First-principles data

[HSE06] YScAlN3 (Cm): theoretical lowest direct bandgap = 1.986 eV
[PBE] GeTiO3 (Amm2): theoretical lowest direct bandgap = 2.414 eV
[GW (G0W0 from PBE)] trigonal GaAlBN₃ (P3m1): theoretical lowest direct bandgap = 4.550 eV
[PBEsol] wurtzite SiGe (P6₃mc): theoretical lowest direct bandgap = 0.385 eV
[LDA] tetragonal MgZn₄O₅ (I4̄m2), -2.25% uniaxial strain parallel to [001]: theoretical lowest direct bandgap = 1.056 eV [lab value: Zn0.8Mg0.2O (alloy, Fm-3m): smallest direct gap 4.73 eV (film, abstract says band gap)]
[PBE0] rhombohedral Ga₂Al₃As₄Sb (R3m): theoretical lowest direct bandgap = 1.757 eV
[GW (G0W0 from PBE)] hexagonal In₂GaAlO₆ (P6̄m2): theoretical lowest direct bandgap = 3.788 eV
[HSE06@PBE] HfSn₂S₅Se, 2D form: theoretical lowest direct bandgap = 2.076 eV